Formula & Symmetry & System & Functional & Remark & Result & experimental value \\
\hline
zinc-blende SiGe & F-43m & - & PBE & without LO-TO splitting & top zone-centre optical mode 399 cm-1 & Si0.5Ge0.5 (diamond-type random alloy, Fd-3m): highest zone-centre phonon 490 cm⁻¹ (film, 300 K, Raman scattering) \\
HfSiC$_2$ & R3m & +1% biaxial strain parallel to (0001), zero out-of-plane strain & HSE06@PBE & - & calculated band gap E$_g$ 2.08 eV & - \\
Pt2Ga3 & P-3m1 & - & PBE+SOC & - & density of electronic states g(E) within roughly 0.2 eV on either side of the Fermi level 0.217 states/eV per atom & - \\
Y$_4$PS$_3$ & Pm$\bar{3}$m & - & LDA & - & K$_0$ 108 GPa & - \\